Compound  Space group  System  Method  Remark  Calculated energy band gap [eV]  experiment
Cs4NaLi3Se4  I-42m  -  hybrid DFT (HSE06)  -  3.29  -
MgAgPdAu  Pmmm  -  r²SCAN+D3(BJ)-ATM  -  0.00  -
orthorhombic Bi₂S₃  -  -  DFT (LDA)  doubtful: the k-points may have missed a band edge, or a crossing of bands  1.30  band gap 1.3 eV (orthorhombic)
Pt2Pd  Fmmm  -  hybrid DFT (HSE06)  -  0.00  -
HgZn3S2Se2  Cmm2  -  evGW@r²SCAN  -  2.02  -
AgCu  I41/amd  -  hybrid DFT (HSE06)  -  0.00  -
Ag₂GeS₃  Cc  (010) in-plane biaxial strain of +1%, no out-of-plane cell relaxation  HSE03  -  1.35  unstrained Ag2GeS3 (Cmc21): band gap 1.98 eV (optical absorption edge)
KRbIn₂As₂O  Cm  -  RS-DDH  -  1.63  -
WAlSe₄  Cmmm  -  hybrid DFT (HSE06)  -  0.00  -
Pt2Mo-type MoNi₂  -  -  DFT (r2SCAN)  -  0.00  -
Cd₂SrWO₆  C2/m  -  DFT (PBEsol)  -  1.90  -
Zn₆SSe₅  P3m1  -  HISS  -  2.95  -